DFT results

hexagonal Ag1 Mg6 Sn1 (No. 187) / r²SCAN / volume: 21.0 Å³/atom
V5Ru4Rh (P4/mmm) / r²SCAN / absorption of a small sphere in water (400 to 700 nm): 8.0 μm²/μm³ / absorption of a small sphere in water (700 to 1350 nm): 4.3 μm²/μm³
triclinic Al1 Ba2 Cu2 F12 (No. 2) / r²SCAN / elastic constant (C24): 0.3 GPa / elastic constant (C25): 0.6 GPa / elastic constant (C26): -3.4 GPa / elastic constant (C34): -2.6 GPa / elastic constant (C35): -4.2 GPa / elastic constant (C36): -3.4 GPa
monoclinic Li4 Ni1 O6 Sb1 (No. 5) / r2SCAN+U / nearest neighbours (Ni–O): 1.88 Å / nearest neighbours (Sb–O): 1.97 Å / nearest neighbours (Li–O): 2.02 Å
monoclinic Bi2 La1 Rb3 Te6 (No. 12) / r2SCAN+rVV10 / band centre from the valence band top (filled shells, Bi 6s): -10.05 eV / electrons per atom (filled shells, Bi 6p): 2.5 / electrons per atom (filled shells, Te 5s): 1.8 / band centre from the valence band top (filled shells, Te 5s): -9.62 eV / electrons per atom (filled shells, Te 5p): 4.7 / band centre from the valence band top (filled shells, Te 5p): -1.10 eV
monoclinic CuC2N8·H2O (No. 15) / r²SCAN / volume: 10.4 Å³/atom; vs observed: volume = 10.31 Å³/atom (153 K, diffraction)
monoclinic Ca2 La1 S4 Sc1 (No. 10) / r²SCAN / permittivity at 633 nm (ε1): 0.64 / permittivity at 633 nm (ε2): 1.6
tetragonal Cl8 In2 K1 Tl1 (No. 82) / r2SCAN+rVV10 / electrons per atom (filled shells, K 3p): 6.0 / band centre from the valence band top (filled shells, K 3p): -11.47 eV / electrons per atom (filled shells, Tl 6s): 2.0 / band centre from the valence band top (filled shells, Tl 6s): -2.29 eV / electrons per atom (filled shells, Tl 6p): 0.7 / electrons per atom (filled shells, In 5s): 0.8
orthorhombic Au3 Ca2 Sb1 (No. 69) / r²SCAN / states at Fermi level with spin-orbit coupling: 0.36 per eV per atom
tetragonal Ir3 Ru1 Si4 Zr2 (No. 115) / r²SCAN / interband ε2 (0.5 eV): 38 / interband ε2 (0.75 eV): 34 / interband ε2 (1 eV): 30 / interband ε2 (1.25 eV): 21 / interband ε2 (1.5 eV): 16 / interband ε2 (2 eV): 15
TlTi2(PO4)3 (R-3c) / r²SCAN / field gradient Vzz (Tl): -13.3 ×10²¹ V/m² / field gradient's asymmetry (Tl): 0.00 / field gradient Vzz (Ti): -0.84 ×10²¹ V/m² / field gradient's asymmetry (Ti): 0.00 / quadrupole coupling size (Ti): 5.03 MHz / highest NQR line (Ti): 1.08 MHz
LaRhZn11 (C2/m) / r²SCAN / volume: 15.7 Å³/atom
monoclinic Cd1 Cl5 Sn1 Tl1 (No. 15), 119Sn Mössbauer spectrum / r2SCAN+rVV10 / isomer shift against CaSnO3 or SnO2 (Sn): 4.37 mm/s / quadrupole splitting (Sn): 0.62 mm/s / field gradient Vzz (Sn): -7.45 ×10²¹ V/m² / field gradient's asymmetry (Sn): 0.08
trigonal Cr1 Cs2 H6 Li1 (No. 164) / HSE06 / computed least direct gap: 4.80 eV
tetragonal Ga4 Pt3 Sn1 Sr2 (No. 115) / r²SCAN / shear modulus: 22.5 GPa / Young's modulus: 62.4 GPa / Poisson ratio: 0.39 / density: 9.30 g/cm³ / hydrostatic bulk modulus: 90.3 GPa / universal anisotropy index: 0.14
monoclinic ordered SnTe0.25S0.75 (No. 6) / r2SCAN+rVV10 / computed least direct gap with spin-orbit coupling: 0.86 eV
Tl2PbI2Br2 (I4/mmm) / r2SCAN+rVV10 / nearest neighbours (Pb–Br): 2.89 Å / nearest neighbours (Pb–I): 3.16 Å / nearest neighbours (Tl–I): 3.27 Å
Ag7PS6 (P213) / r²SCAN / bulk over shear modulus: 3.52 / longitudinal sound speed: 3.44 km/s / transverse sound speed: 1.56 km/s / mean sound speed: 1.76 km/s / Debye temperature: 192 K / minimum lattice thermal conductivity: 0.49 W/(m K)
tetragonal B12 Ca1 Sc1 (No. 123) / r²SCAN / field gradient Vzz (Ca): 0.08 ×10²¹ V/m² / field gradient's asymmetry (Ca): 0.00 / quadrupole coupling size (Ca): 0.075 MHz / highest NQR line (Ca): 0.016 MHz / field gradient Vzz (Sc): 0.05 ×10²¹ V/m² / field gradient's asymmetry (Sc): 0.00
orthorhombic Ba1 N8 O1 Si6 (No. 44) / r²SCAN / elastic constant (C44): 74.8 GPa / elastic constant (C55): 139 GPa / elastic constant (C66): 96.5 GPa
triclinic Mg2 Pd5 Pt4 (No. 2) / r²SCAN / computed band gap with spin-orbit coupling: 0.00 eV
monoclinic manganese(III) sulfide (No. 12) / r²SCAN / computed band gap: 0.00 eV
tetragonal Bi3 La2 Rh4 Sb1 (No. 115) / r²SCAN / electrons per atom (filled shells, La 5d): 2.1 / band centre from the Fermi level (filled shells, La 5d): -2.28 eV / electrons per atom (filled shells, La 4f): 0.2 / band centre from the Fermi level (filled shells, La 4f): -1.61 eV / electrons per atom (filled shells, Rh 4d): 8.5 / band centre from the Fermi level (filled shells, Rh 4d): -2.46 eV
monoclinic Ge2 O6 Ti1 (No. 15) / r²SCAN / shear modulus: 54.3 GPa / Young's modulus: 137 GPa / Poisson ratio: 0.26 / density: 4.15 g/cm³ / hydrostatic bulk modulus: 95.4 GPa / universal anisotropy index: 0.15